Simulation summary

When AgF8Sr2Y (I4/mmm) is calculated with DFT-r2SCAN (remark: without LO-TO splitting), the maximum zone-center phonon frequency (no LO-TO splitting) is 419 cm-1. We ran DFT-r2SCAN on Ni5Sb (Cmmm) and found that its formation energy is -0.02 eV/atom. We ran DFT-r2SCAN on O2Si (C222_1) (at 2 GPa) and found that its first-shell O bond distance (max.) is 1.615 Å and its volume change is -8.285 %. When LiMg2Y3 (P4/mmm) is calculated with rMS-RPBEl, the DOS within ~0.2 eV of EF is 1.183 states/eV per atom. We ran DFT-r2SCAN on NbPbRh (F-43m) and found that its lowest optical phonon frequency at Γ (imaginary shown as negative) is 160.0 cm-1. We ran PET-OMat-S (machine-learned potential) on LuScSe2 (P4/mmm) and found that its Hill-averaged shear modulus GH is 22.12 GPa, its Young's modulus E in the Hill approximation is 60.53 GPa, its stiffness matrix element C11 is 109.8 GPa, its stiffness matrix element C12 is 96.81 GPa, its stiffness matrix element C13 is 22.76 GPa and its stiffness matrix element C33 is 183.3 GPa. When AlGaMgO4 (Imma) is calculated with DFT-HSE06, the calculated bandgap is 5.83 eV. Experiment gives unstrained C (Fd-3m) a volume of 5.67 Å³/atom (303 K, diffraction). When C (Fd-3m) (+1.2% biaxial strain in the (110) plane) is calculated with DFT-PBEsol, the average volume per atom is 5.7 Å³/atom. We ran DFT-r2SCAN on NaSc2BiO6 (R3) and found that its electron band mass is 0.73 m_e. When BiBr2SbTe2 (Pm) is calculated with HSE06+D3, the ρ_calc is 5.987 g/cm^3, the average nearest-neighbor distance is 2.953 Å, the cell length a is 6.661 Å, the unit-cell parameter b is 4.230 Å, the cell parameter along the c axis is 7.342 Å and the β (conventional cell) is 90.06 degrees. We ran DFT-HSE06 on As2CrHf (P-3m1) (-2% biaxial strain in the (0001) plane) and found that its DOS within ~0.4 eV of EF is 0.308 states/eV per atom, its maximum spin magnetic moment on a single atom is 3.351 μB, its strain energy is 8.689 meV per atom and its average in-plane normal stress (+ tensile, − compressive) is -3.868 GPa. We ran BLYP on BaILuO6 (P312) (remark: doubtful) and found that its directional harmonic mean hole mass ⟨1/mh*⟩⁻¹ is 5.834 m_e. We ran DFT-PBEsol on Mg2CdZn2Se5 (R3m) and found that its average volume per atom is 25.0 Å³/atom. When Hf2Se6Sn (P-3m1) (+1.5% biaxial strain in the (0001) plane, other dimensions held) is calculated with rVV10, the strain energy is 4.719 meV per atom and the average in-plane normal stress (+ tensile, − compressive) is 1.855 GPa. When ReNi2 (Cmcm) is calculated with DFT-PBEsol, the lowest optical phonon frequency at Γ (imaginary shown as negative) is 135.6 cm-1. We ran DFT-HSE06 on CdInSbSe (R3m) (on the lattice of CdGaSbSe) and found that its calculated bandgap is 0.54 eV. We ran DFT-r2SCAN on FeGePdRh (F-43m) and found that its average volume per atom is 13.9 Å³/atom. When Nb2Ru3Ti (P4/mmm) is calculated with HSEsol, the DOS within ~0.2 eV of EF is 0.713 states/eV per atom. Experimentally, unstrained BiNbO4 (Pnna) has a highest zone-centre phonon of 894 cm⁻¹ (powder, Raman scattering at room temperature). When BiNbO4 (Cmc2_1) (+2% biaxial strain in the (001) plane) is calculated with DFT-r2SCAN (remark: without LO-TO splitting), the maximum zone-center phonon frequency (no LO-TO splitting) is 874 cm-1. We ran DFT-PBEsol on Br3ClCs2Hg (Immm) and found that its total (electronic + ionic) dielectric constant is 11.9. When Ag3CuSe6Si2 (P1) (at 1.5 GPa) is calculated with DFT-r2SCAN (remark: without LO-TO splitting), the maximum zone-center phonon frequency (no LO-TO splitting) is 463 cm-1. We ran DFT-PBEsol on LiGaSe2 (P-4m2) (remark: without LO-TO splitting) and found that its maximum zone-center phonon frequency (no LO-TO splitting) is 377 cm-1. We ran vdW-DF2 on HgIO2Sb (P2_1/m) and found that its calculated bandgap is 1.26 eV. When Br2CsIn (R-3m) (+2.25% biaxial strain in the (0001) plane) is calculated with B1WC, the calculated direct band gap is 3.756 eV, the strain energy is 1.387 meV per atom and the average in-plane normal stress (+ tensile, − compressive) is 0.308 GPa.